DFT results

- Ru4GeSi3 (space group R3), P = 4 GPa: PET-OMat-S (machine-learned potential) mean lattice thermal conductivity at 300 K 6.851 W/(m K), lattice thermal conductivity across the c axis at 300 K 6.687 W/(m K), lattice thermal conductivity along the c axis at 300 K 7.179 W/(m K), mean lattice thermal conductivity at 300 K with a single isotope of each element 6.972 W/(m K)
- MgIn2Se4 (space group I-42m): PET-OMat-S (machine-learned potential) mean lattice thermal conductivity at 300 K 5.091 W/(m K), lattice thermal conductivity across the c axis at 300 K 5.530 W/(m K), lattice thermal conductivity along the c axis at 300 K 4.211 W/(m K), mean lattice thermal conductivity at 300 K with a single isotope of each element 5.174 W/(m K)
- YScO3 (space group R32): PET-OMat-S (machine-learned potential) mean lattice thermal conductivity at 300 K 6.382 W/(m K), lattice thermal conductivity across the c axis at 300 K 6.610 W/(m K), lattice thermal conductivity along the c axis at 300 K 5.925 W/(m K), mean lattice thermal conductivity at 300 K with a single isotope of each element 6.383 W/(m K) [measured: YScO3 (cubic sesquioxide, Ia-3): thermal conductivity 4.1 W/(m K) (single crystal, undoped)]
- WZ AlAs: PET-OMat-S+D3(BJ) (machine-learned potential) mean lattice thermal conductivity at 300 K 62.90 W/(m K), lattice thermal conductivity across the c axis at 300 K 62.18 W/(m K), lattice thermal conductivity along the c axis at 300 K 64.35 W/(m K), mean lattice thermal conductivity at 300 K with a single isotope of each element 62.90 W/(m K) [measured: AlAs (F-43m): thermal conductivity 84 W/(m K) (bulk, approximate value); AlAs (sphalerite, F-43m): thermal conductivity 84 W/(m K) (300 K)]
- YPtSb (space group F-43m): PET-OMat-S (machine-learned potential) mean lattice thermal conductivity at 300 K 4.380 W/(m K), mean lattice thermal conductivity at 300 K with a single isotope of each element 4.395 W/(m K)
- ScInAl2N4 (space group P2/m), P = 2 GPa: PET-MAD-S 1.6 (machine-learned potential) mean lattice thermal conductivity at 300 K 16.39 W/(m K), mean lattice thermal conductivity at 300 K with a single isotope of each element 16.40 W/(m K)
- Si3Ge2Sn (space group I-4m2), at 3 GPa: PET-MAD-S 1.6 (machine-learned potential) mean lattice thermal conductivity at 300 K 25.34 W/(m K), lattice thermal conductivity across the c axis at 300 K 30.20 W/(m K), mean lattice thermal conductivity at 300 K with a single isotope of each element 27.91 W/(m K)
- 2H delafossite CuAlO2: DFT (PBEsol) mean lattice thermal conductivity at 300 K 60.99 W/(m K), lattice thermal conductivity across the c axis at 300 K 54.19 W/(m K), lattice thermal conductivity along the c axis at 300 K 74.60 W/(m K), mean lattice thermal conductivity at 300 K with a single isotope of each element 61.83 W/(m K) [measured: CuAlO2 (delafossite, R-3m): thermal conductivity 3.5 W/(m K) (298 K, bulk material), thermal conductivity 3.5 W/(m K) (298 K)]
- GaAl2P3 (space group P3m1), biaxial ε_∥ = -3.6%, (0001) plane: PET-MAD-S 1.6+D3(BJ) (machine-learned potential) mean lattice thermal conductivity at 300 K 60.62 W/(m K), lattice thermal conductivity across the c axis at 300 K 67.74 W/(m K), lattice thermal conductivity along the c axis at 300 K 46.37 W/(m K), mean lattice thermal conductivity at 300 K with a single isotope of each element 62.53 W/(m K)
- GaS (space group R-3m), uniaxial strain ∥ [0001]: -1%: PET-OMat-S+D3(BJ) (machine-learned potential) mean lattice thermal conductivity at 300 K 19.03 W/(m K), lattice thermal conductivity across the c axis at 300 K 26.73 W/(m K), lattice thermal conductivity along the c axis at 300 K 3.636 W/(m K), mean lattice thermal conductivity at 300 K with a single isotope of each element 19.88 W/(m K) [measured: unstrained GaS (P63/mmc): thermal conductivity 10 W/(m K) (single crystal, in the basal plane, 295 K, steady-state heat flow)]
- wurtzite BP, uniaxial strain ∥ [0001]: +1.6%: PET-OMAD-S+D3(BJ) (machine-learned potential) mean lattice thermal conductivity at 300 K 442.9 W/(m K), lattice thermal conductivity across the c axis at 300 K 479.1 W/(m K), lattice thermal conductivity along the c axis at 300 K 370.6 W/(m K), mean lattice thermal conductivity at 300 K with a single isotope of each element 485.9 W/(m K) [measured: unstrained BP (F-43m): thermal conductivity 490 W/(m K), thermal conductivity 350 W/(m K) (300 K)]
- CaTi2O5 (space group Pmmn): PET-MAD-S 1.6 (machine-learned potential) mean lattice thermal conductivity at 300 K 6.178 W/(m K), mean lattice thermal conductivity at 300 K with a single isotope of each element 6.221 W/(m K)
- Mg3Zn2O5 (space group I4/mmm): DFT (r2SCAN) mean lattice thermal conductivity at 300 K 14.46 W/(m K), lattice thermal conductivity across the c axis at 300 K 15.94 W/(m K), mean lattice thermal conductivity at 300 K with a single isotope of each element 14.78 W/(m K)
- wurtzite SiC, [1-100], [0001] shear strain component = +3%: PET-OMAD-S (machine-learned potential) mean lattice thermal conductivity at 300 K 469.2 W/(m K), lattice thermal conductivity across the c axis at 300 K 499.8 W/(m K), lattice thermal conductivity along the c axis at 300 K 408.1 W/(m K), mean lattice thermal conductivity at 300 K with a single isotope of each element 528.6 W/(m K) [measured: SiC (6H, P63mc): thermal conductivity 4.9 W/(cm K), or 490 W/(m K) (single crystal, in the basal plane, 300 K, n-type, N impurity 1e17 per cm3, longitudinal heat flow); unstrained SiC (4H, P63mc): thermal conductivity 345 W/(m K) (single crystal, along c, 300 K, semi-insulating); unstrained SiC (α, P63mc): thermal conductivity 490 W/(m K) (300 K)]
- NaMgSb (space group P4/nmm): DFT (r2SCAN) mean lattice thermal conductivity at 300 K 2.372 W/(m K), lattice thermal conductivity across the c axis at 300 K 2.848 W/(m K), lattice thermal conductivity along the c axis at 300 K 1.420 W/(m K), mean lattice thermal conductivity at 300 K with a single isotope of each element 2.436 W/(m K)
- Hf2SeS3 (space group P-3m1): PET-OMat-S+D3(BJ) (machine-learned potential) mean lattice thermal conductivity at 300 K 7.100 W/(m K), lattice thermal conductivity across the c axis at 300 K 9.283 W/(m K), lattice thermal conductivity along the c axis at 300 K 2.734 W/(m K), mean lattice thermal conductivity at 300 K with a single isotope of each element 7.141 W/(m K)
- Mg3ZnO4 (space group Pmm2), at 8 GPa: DFT (r2SCAN) mean lattice thermal conductivity at 300 K 37.66 W/(m K), mean lattice thermal conductivity at 300 K with a single isotope of each element 39.42 W/(m K)
- Ga2AlAs3 (space group I-4m2), P = 1 GPa: PET-OMat-S+D3(BJ) (machine-learned potential) mean lattice thermal conductivity at 300 K 30.20 W/(m K), lattice thermal conductivity across the c axis at 300 K 32.64 W/(m K), lattice thermal conductivity along the c axis at 300 K 25.31 W/(m K), mean lattice thermal conductivity at 300 K with a single isotope of each element 30.64 W/(m K)
- NaZnAs (space group P63/mmc): DFT (r2SCAN) (remark: doubtful: two programs disagree under PBEsol) mean lattice thermal conductivity at 300 K 2.458 W/(m K), lattice thermal conductivity across the c axis at 300 K 3.300 W/(m K), lattice thermal conductivity along the c axis at 300 K 0.776 W/(m K), mean lattice thermal conductivity at 300 K with a single isotope of each element 2.482 W/(m K)
- ZnAl2O4 (space group Imma): PET-OMat-S (machine-learned potential) mean lattice thermal conductivity at 300 K 13.16 W/(m K), mean lattice thermal conductivity at 300 K with a single isotope of each element 13.54 W/(m K) [measured: ZnAl2O4 (Fd-3m): thermal conductivity 27.3 W/(m K) (ceramic, 97.0% dense, xenon flash)]
- SiSeS (space group I212121): DFT (r2SCAN) mean lattice thermal conductivity at 300 K 8.089 W/(m K), mean lattice thermal conductivity at 300 K with a single isotope of each element 8.401 W/(m K)
- SnSi5 (space group I-4m2), P = 1.5 GPa: PET-OMAD-S (machine-learned potential) mean lattice thermal conductivity at 300 K 28.46 W/(m K), lattice thermal conductivity across the c axis at 300 K 33.38 W/(m K), mean lattice thermal conductivity at 300 K with a single isotope of each element 30.34 W/(m K)
- GaAl2N3 (space group Immm), P = 4 GPa: PET-OMat-S+D3(BJ) (machine-learned potential) mean lattice thermal conductivity at 300 K 30.11 W/(m K), mean lattice thermal conductivity at 300 K with a single isotope of each element 30.37 W/(m K)
- ZnSiAs2 (space group R3m): PET-OMat-S (machine-learned potential) (remark: metallic, and in good metals electrons carry most of the heat; the lattice part leaves out scattering by electrons, so may be too high) mean lattice thermal conductivity at 300 K 11.52 W/(m K), lattice thermal conductivity across the c axis at 300 K 13.10 W/(m K), lattice thermal conductivity along the c axis at 300 K 8.363 W/(m K), mean lattice thermal conductivity at 300 K with a single isotope of each element 11.74 W/(m K) [measured: ZnSiAs2 (I-42d): thermal conductivity 0.14 W/(cm K) (300 K), thermal conductivity 14 W/(m K) (298 K)]
- half-Heusler ScPtSb, biaxial ε_∥ = -1%, (110) plane: PET-MAD-S 1.6 (machine-learned potential) mean lattice thermal conductivity at 300 K 13.65 W/(m K), mean lattice thermal conductivity at 300 K with a single isotope of each element 13.74 W/(m K)
- CaSiO3 (space group Cmcm): PET-MAD-S 1.6 (machine-learned potential) mean lattice thermal conductivity at 300 K 24.33 W/(m K), mean lattice thermal conductivity at 300 K with a single isotope of each element 24.77 W/(m K) [measured: CaSiO3 (wollastonite, P-1): thermal conductivity 4.03 W/(m K) (polycrystal, 298 K, average over crystal orientations)]
- AgGa2AsSe2 (space group I-4m2): DFT (r2SCAN) mean lattice thermal conductivity at 300 K 2.115 W/(m K), lattice thermal conductivity across the c axis at 300 K 2.732 W/(m K), mean lattice thermal conductivity at 300 K with a single isotope of each element 2.136 W/(m K)
- BS (space group P-3m1): PET-MAD-S 1.6+D3(BJ) (machine-learned potential) mean lattice thermal conductivity at 300 K 138.7 W/(m K), lattice thermal conductivity across the c axis at 300 K 201.3 W/(m K), lattice thermal conductivity along the c axis at 300 K 13.60 W/(m K), mean lattice thermal conductivity at 300 K with a single isotope of each element 154.6 W/(m K)
- zinc-blende CdTe (space group F-43m): DFT (PBEsol) mean lattice thermal conductivity at 300 K 6.631 W/(m K), mean lattice thermal conductivity at 300 K with a single isotope of each element 6.792 W/(m K) [measured: thermal conductivity 7.5 W/(m K) (300 K)]
- Mg4ZnO5 (space group Immm), P = 2 GPa: DFT (r2SCAN) mean lattice thermal conductivity at 300 K 23.04 W/(m K), mean lattice thermal conductivity at 300 K with a single isotope of each element 24.08 W/(m K)
- InAl2BN4 (space group P-42m), at 10 GPa: PET-OMAD-S+D3(BJ) (machine-learned potential) mean lattice thermal conductivity at 300 K 68.61 W/(m K), lattice thermal conductivity across the c axis at 300 K 71.38 W/(m K), lattice thermal conductivity along the c axis at 300 K 63.08 W/(m K), mean lattice thermal conductivity at 300 K with a single isotope of each element 69.40 W/(m K)
- α-GeTe (space group R3m), biaxial ε_∥ = +1%, (0001) plane: PET-MAD-S 1.6 (machine-learned potential) mean lattice thermal conductivity at 300 K 3.780 W/(m K), lattice thermal conductivity across the c axis at 300 K 4.435 W/(m K), lattice thermal conductivity along the c axis at 300 K 2.470 W/(m K), mean lattice thermal conductivity at 300 K with a single isotope of each element 3.903 W/(m K) [measured: unstrained GeTe (R3m): thermal conductivity 7 W/(m K) (300 K), thermal conductivity 5.9 W/(m K), thermal conductivity 8 W/(m K) (300 K)]